MgPd2Pt (P4/mmm, tetragonal), -1% biaxial strain in the (001) plane
functional: hybrid DFT (HSE06)
near-Fermi-level density of states (DOS, window half-width ≈ 0.2 eV): 0.666 states/eV per atom
mean magnitude of the group velocity on the Fermi surface: 4.798 10⁵ m/s
energy relative to the unstrained structure: 1.257 meV atom⁻¹
avg. in-plane stress (+ = tension): -1.372 GPa

CsOsF6 (R-3)
functional: PET-OMat-S (machine-learned potential)
volume per atom: 19.5 Å³ per atom

calcium nitride bromide (R-3m, rhombohedral)
functional: DFT (PBEsol)
a: 3.668 Å
c-axis length: 20.46 Å
density ρ: 3.636 g cm⁻³
average nearest-neighbor distance ⟨d_NN⟩: 2.593 Å
average bond length from Ca to its 3 closest atoms: 2.440 Å
measured: a = 3.717, c = 21.558 Å

β-arsenic tritelluride (R-3m, rhombohedral), +1.6% biaxial strain in the (0001) plane
functional: r²SCAN+D3(BJ)
remark: without LO-TO splitting
highest phonon wavenumber at q = 0 (without LO–TO splitting): 199 cm-1
measured: unstrained As2Te3 (R-3m): highest zone-centre phonon 198.3 cm⁻¹ (powder, 295 K, Raman scattering)

SnZr3SSe7 (P3m1)
functional: r²SCAN+rVV10
effective mass of electrons: 0.48 mₑ

CuGeRh2 (P4/mmm, tetragonal)
functional: DFT (PBEsol)
near-Fermi-level density of states (DOS, window half-width ≈ 0.2 eV): 0.670 states/eV per atom
mean magnitude of the group velocity on the Fermi surface: 2.760 10⁵ m/s
Hill-averaged shear modulus G_H: 71.43 GPa
Young's modulus E in the Hill approximation: 193.9 GPa
single-crystal elastic constant C11: 364.6 GPa
single-crystal elastic constant C12: 121.9 GPa

Al2Au2SSe3 (C2, monoclinic)
functional: DFT (PBEsol)
remark: without LO-TO splitting
highest phonon wavenumber at q = 0 (without LO–TO splitting): 379 cm-1

Al5As3P2 (I-4m2, tetragonal), -1% biaxial strain in the (110) plane
functional: r²SCAN+D3(BJ)-ATM
average ε_∞: 7.825
isotropically averaged refractive index n(λ → ∞): 2.797

AuZnGe (F-43m)
functional: DFT (PBEsol)
calculated bandgap energy: 0.00 eV

BaMgTe2 (P4/mmm, tetragonal)
functional: SCAN+rVV10
remark: doubtful: the cell and its end members may not have kept one structure
excess enthalpy over a mechanical mixture of Fm-3m BaTe and Fm-3m MgTe: 263.6 meV atom⁻¹

Mo3S3Se2Te (Cm, monoclinic), -1.5% biaxial strain in the (001) plane
functional: rVV10
remark: without LO-TO splitting
highest phonon wavenumber at q = 0 (without LO–TO splitting): 406 cm-1

Ba3OS2 (P-3m1, trigonal), +1.6% uniaxial strain along [1-100]
functional: hybrid DFT (HSE06)
calculated bandgap energy: 3.05 eV